First-principles data

Within PET-OMat-S (machine-learned potential), ordered Sn0.375Si0.625 (R3m, no. 160) (+2% equibiaxial strain in (0001), other strain components zero) is found to have an E_strain of 8.982 meV atom⁻¹ and a mean biaxial stress (tension positive) of 2.659 GPa.
the Fe-Co-Pd-Ni compound Fe5Co2Pd2Ni (Amm2, no. 38) (uniaxial strain ε = -2% along [100]) was studied in PBEsol, where its average volume per atom equals 12 A^3/atom.
BiSbSe3 (R3m) (-1% uniaxial strain along [11-20]) was studied in MACE-MPA-0+D3(BJ) (machine-learned potential), where its E_strain equals 0.367 meV atom⁻¹ and its σ_uniaxial (tensile > 0) equals -0.438 GPa.
Within vdW-DF-cx, zinc-blende silicon carbide ([001] axis strained by -1.5%, remaining dimensions unchanged) is found to have a hole effective mass mh* harmonically averaged over directions of 0.502 m_e, an E_strain of 2.860 meV atom⁻¹ and a σ_uniaxial (tensile > 0) of -5.755 GPa. Experiment gives unstrained SiC (3C, F-43m) a hole mass of 0.45 m_e.
Within PBEsol, LiGe2N3 (Cmc21, no. 36) is found to have a calculated density of 4.854 g/cc, a nearest-neighbor distance averaged over all atoms of 1.865 Å, a cell parameter a of 9.546 Å, a lattice constant b of 5.516 Å, a lattice parameter c of 5.046 Å and a ⟨d⟩ from the Ge site to its 4 NNs of 1.858 Å. In the lab, it shows a = 9.552, b = 5.523, c = 5.039 Å (powder, time-of-flight neutron diffraction, on the paper's own axes).
Within PBE, zirconium platinum sulfide (Zr3PtS8) (R-3m, no. 166) ((11-20) biaxial strain, ε = -3%) is found to have an average volume per atom of 22 A^3/atom.
ordered W0.375Mo0.625N (P3m1, no. 156) (external pressure of 6 GPa) was studied in MACE-MPA-0 (machine-learned potential), where its average volume per atom equals 10 A^3/atom.
Within BLYP, Fe3P2O10 (C2/m, no. 12) (uniaxial strain ε = +2% along [100]) is found to have a DOS near EF (about ±0.4 eV) of 0.305 states/eV per atom, a spin polarization around the Fermi energy of -33.95 % and a highest spin moment of any atom of 3.838 μ_B.
TiMoCN (Cm, no. 8) was studied in PBE (remark: doubtful: it includes the strain energy of another functional's geometry), where its E_form equals -0.5 eV per atom.
lithium calcium nitride (LiCaN) (Pnma, no. 62) ((001) biaxial strain, ε = +1%) was studied in HSE06@PBE, where its calculated smallest direct gap equals 2.519 eV.
Within HSE06, scandium indium nitride (Sc2InN3) (P-3m1, no. 164) (remark: doubtful: it includes the strain energy of another functional's geometry) is found to have a configurational energy relative to the ordered C2/m structure containing 50% unlike pairs of -9.135 meV atom⁻¹.
Within PBE, magnesium zinc oxide (MgZn2O3) (Cm, no. 8) is found to have an average volume per atom of 12 A^3/atom.
Within PBEsol, Ga3PAsSb (P3m1, no. 156) is found to have an average volume per atom of 24 A^3/atom.
A 2D sheet of AgCrP2Se6 (εyy = +3.6%, other strain components zero, y in-plane and ⊥ shortest lattice vector) was studied in HSE06, where its calculated bandgap energy equals 1.8 eV.
Within GFN1-xTB (tight binding), ordered Ge0.6Si0.4 (R-3m, no. 166) ((0001) biaxial strain, ε = -1.2%) is found to have a calculated bandgap energy of 0.2 eV. In the lab, Ge0.6Si0.4 (alloy, amorphous) shows an optical gap of 1.53 eV (film, hydrogenated (about 10 at.% H), E04 gap (absorption 10^4 cm-1), photothermal deflection spectroscopy).
Within MACE-MPA-0 (machine-learned potential), a 2D sheet of vanadium disulfide (at the lattice parameters of WS2) is found to have a wavenumber of the lowest-lying optical phonon at the Brillouin zone centre (negative if imaginary) of 192.4 cm-1.
lanthanum yttrium tantalum oxide (LaYTa2O8) (P2, no. 3) was studied in SevenNet-l3i5+D3(BJ) (machine-learned potential) (remark: without LO-TO splitting), where its maximum zone-center phonon frequency (no LO-TO splitting) equals 785 cm-1.
Within LDA, rubidium niobium oxide (RbNb2O6) (Fd-3m, no. 227) is found to have an E_form of -2.6 eV per atom.
yttrium indium nitride (YInN2) (R-3m, no. 166) was studied in PBEsol, where its wavenumber of the lowest-lying optical phonon at the Brillouin zone centre (negative if imaginary) equals 108.5 cm-1, its mean clamped-ion dielectric constant equals 8.825 and its long-wavelength index of refraction (isotropic average) equals 2.971.
Within PBE, titanium cobalt silicide (TiCoSi) (P-62m, no. 189) is found to have an average volume per atom of 13 A^3/atom.
HfWTi2Si4 (Pm) (+0.8% uniaxial strain along [100]) was studied in PBEsol, where its calculated bandgap energy equals 0.0 eV.
bismuth indium nickel oxide (BiInNi2O6) (R3, no. 146) was studied in PBEsol, where its average volume per atom equals 11 A^3/atom.
tungsten disulfide (P63/mmc, no. 194) ((0001) biaxial strain, ε = -2.4%) was studied in GFN1-xTB (tight binding), where its average volume per atom equals 16 A^3/atom. In experiments on unstrained WS2 (P63/mmc), the volume is 17.68 Å³/atom (diffraction).
Within PET-OMAD-S (machine-learned potential), iridium is found to have a polycrystalline longitudinal sound velocity of 5.675 km/s, an aggregate shear-wave velocity VS of 3.382 km/s and a Debye temperature ΘD from the average sound velocity of 462.1 K. In the lab, it shows a longitudinal speed of sound of 5380 m/s (fcc, 293 K), a transverse speed of sound of 3.145 km/s (298 K, quasi-isotropic) and a Debye temperature of 425 K (fcc, 0 K).